Computed values

Within WC, PdS5 [#12] (remark: doubtful: the gap is so narrow that the bands may be inverted) is found to have a harmonic mean of the directional hole effective masses of 0.199 m_e.

Within HSE, La2NiAlO6 [#148] (spins alternating (10-11) planes) (remark: doubtful: it includes the strain energy of another functional's geometry) is found to have a total energy relative to the FM-initialised calculation of -474.4 meV per Ni atom.

PdSn3P4 [#121] was studied in SevenNet-l3i5 (machine-learned potential), where its frequency of the lowest Γ-point optical mode (negative values denote imaginary frequencies) equals 33.92 cm⁻¹.

Within HSE06+D3, C12H4F4Cl2Se2 [#2] (-1% uniaxial strain along [010]) (remark: doubtful) is found to have an average electron effective mass of 2.95 m_e.

Within HSE, BaCdTiSe4 [#11] (on the lattice of BaSrTiSe4) (remark: doubtful: a control may not isolate what it is meant to, or may not be quite as described) is found to have a theoretical Eg of 2.16 eV.

Hf2Zr2Se7Te [#6] (+1.5% uniaxial strain along [100]) was studied in MACE-MPA-0+D3(BJ) (machine-learned potential), where its strain energy equals 1.728 meV/atom and its applied uniaxial stress (σ > 0 for tension) equals 1.465 GPa.

Within LAK, V2SiAs2S2 [#187] is found to have a mean atomic volume of 18.2 Å³ per atom.

Cs4AuH3 [#69] (Fmmm order) was studied in PET-OMat-S (machine-learned potential), where its mean atomic volume equals 38.4 Å³ per atom.

Within GGA-PBEsol, TaMnGe [P-62m] is found to have a net spin moment of 0.23 μB/atom.

Within optPBE-vdW, rutile vanadium dioxide [#136] is found to have a net spin moment of 0.33 μB/atom.

CuFeBi [#129] was studied in r²SCAN (remark: without LO-TO splitting), where its highest optical phonon frequency at Γ equals 220 cm⁻¹.

C22F14 [C2/m] (at 2 GPa) was studied in HSE06+D3, where its theoretical minimum direct energy gap equals 3.077 eV. In the lab, C22F14 (P21/c) shows an optical gap of 1.78 eV (film, spectroscopic ellipsometry).